DFT results

Q: What does LDA give for a two-dimensional structure of antimony triiodide (+1.6% biaxial strain in its plane) (remark: without LO-TO splitting)?
A: The top optical phonon is 182 cm⁻¹.

Task: estimate the MACE-MPA-0 (machine-learned potential) result for RuNiSi4 (R-3m) (remark: without LO-TO splitting).
Answer: top optical phonon 348 cm⁻¹

Task: estimate the MACE-MPA-0 (machine-learned potential) result for zuktamrurite (iron diphosphide) (+1.5% biaxial strain in the (001) plane) (remark: without LO-TO splitting).
Answer: top optical phonon 396 cm⁻¹

Task: estimate the PBEsol result for L10 FeNi (P4/mmm) (-1% uniaxial strain along [110]) (remark: without LO-TO splitting).
Answer: top optical phonon 302 cm⁻¹

Task: estimate the LDA result for PtInAl (F-43m) (+1.2% biaxial strain in the (001) plane) (remark: without LO-TO splitting).
Answer: top optical phonon 237 cm⁻¹

Task: estimate the PBE result for rhombohedral trinickel disulfide (+3% biaxial strain in the (0001) plane, other dimensions held) (remark: without LO-TO splitting).
Answer: top optical phonon 301 cm⁻¹
Experimentally, unstrained Ni3S2 (R32) has a highest zone-centre phonon of 351 cm⁻¹ (Raman).

Q: What does MACE-MPA-0 (machine-learned potential) give for Sn2LaKO6 (P4/mmm) (remark: without LO-TO splitting)?
A: The top optical phonon is 704 cm⁻¹.

Q: What does PBEsol give for calcium sulphate (F-43m) (+0.5% uniaxial strain along [001]) (remark: doubtful: differences from other cells or methods may come from unequal k-meshes, smearings or other settings; without LO-TO splitting)?
A: The top optical phonon is 1082 cm⁻¹.
Experiment gives unstrained CaSO4 (Cmcm) a highest zone-centre phonon of 1160 cm⁻¹ (Raman).

Task: estimate the PW91 result for MoSn3S8 (R-3m) (remark: without LO-TO splitting).
Answer: top optical phonon 334 cm⁻¹

Q: What does PET-OMat-S (machine-learned potential) give for WFe2B4 (Immm) (remark: without LO-TO splitting)?
A: The top optical phonon is 812 cm⁻¹.

Task: estimate the vdW-DF-C09 result for SiSn (Pmma) (-1.2% biaxial strain in the (100) plane) (remark: without LO-TO splitting).
Answer: top optical phonon 415 cm⁻¹

Q: What does PBEsol+D3 give for ordered GaTe0.5Se0.5 (R3m) (-2.25% biaxial strain in the (0001) plane) (remark: without LO-TO splitting)?
A: The top optical phonon is 314 cm⁻¹.

Task: estimate the PET-OMat-S (machine-learned potential) result for InGa2N3 (I-4m2) (+2% uniaxial strain along [001], other dimensions held) (remark: without LO-TO splitting).
Answer: top optical phonon 606 cm⁻¹

Task: estimate the PBEsol result for Ga2PdLi (Fm-3m) (remark: without LO-TO splitting).
Answer: top optical phonon 374 cm⁻¹

Task: estimate the PBE result for a two-dimensional structure of indium monoselenide (+1% biaxial strain in its plane) (remark: without LO-TO splitting).
Answer: top optical phonon 214 cm⁻¹

Q: What does PBEsol give for CuAu-type copper indium diselenide (remark: without LO-TO splitting)?
A: The top optical phonon is 207 cm⁻¹.
Experimentally, CuInSe2 (I-42d) has a highest zone-centre phonon of 212 cm⁻¹ (unpolarised far-infrared reflectivity).

Q: What does PET-MAD-S 1.6 (machine-learned potential) give for NaAsTe2 (P4/mbm) (remark: without LO-TO splitting)?
A: The top optical phonon is 162 cm⁻¹.

Task: estimate the PBE result for Hf2SrPbO6 (I-42m) (remark: without LO-TO splitting).
Answer: top optical phonon 784 cm⁻¹

Task: estimate the PET-OMAD-S (machine-learned potential) result for In3NPAs (P3m1) (remark: without LO-TO splitting).
Answer: top optical phonon 483 cm⁻¹

Q: What does rigid-ion Morse (force field) give for ordered Mg0.6Zn0.4O (R-3m) (remark: without LO-TO splitting)?
A: The top optical phonon is 713 cm⁻¹.

Task: estimate the PBE result for ZnAg (P4/mmm) (remark: without LO-TO splitting).
Answer: top optical phonon 146 cm⁻¹

Task: estimate the PBEsol result for InGaPSb (P3m1) (+2.4% biaxial strain in the (0001) plane) (remark: without LO-TO splitting).
Answer: top optical phonon 320 cm⁻¹

Task: estimate the PBEsol result for NbBiO2 (R-3m) (remark: without LO-TO splitting).
Answer: top optical phonon 509 cm⁻¹

Task: estimate the PBE result for rhombohedral potassium niobium oxide (remark: without LO-TO splitting).
Answer: top optical phonon 586 cm⁻¹
Experimentally, it has a highest zone-centre phonon of 600 cm⁻¹ (A1(TO) frequency).